Simulation summary

When monoclinic CdAlSbSe (Cc, monoclinic) (light: sun, lifetime: 1, gap: HSE06, bands: semilocal) is calculated with HSE06, with r2SCAN's spin-orbit correction, the calculated cell absorber E_g is 1.48 eV. We ran r2SCAN+rVV10 on hexagonal scandium phosphide (ScP) (P63/mmc, hexagonal) and found that its ΔE_f is -1.45 eV per atom. Measurements on ScP (Fm-3m) find a formation enthalpy of -343 kJ/mol (298 K, Knudsen effusion at 1767-2209 K). When Co5Ge (C2/m) is calculated with r²SCAN, the maximum local magnetic moment is 1.95 Bohr magnetons, the magnetisation μ_0M is 1.51 T, the modulus of the electron spin polarization P(E_F) is 57 % and the E(lowest non-FM order) − E(FM) is 108 meV per magnetic atom. We ran derived from DFT (r2SCAN) on orthorhombic mercury(II) fluoride (HgF2) (Cmce, orthorhombic) and found that its r2SCAN mean-field band gap underlying one-shot GW is 1.44 eV.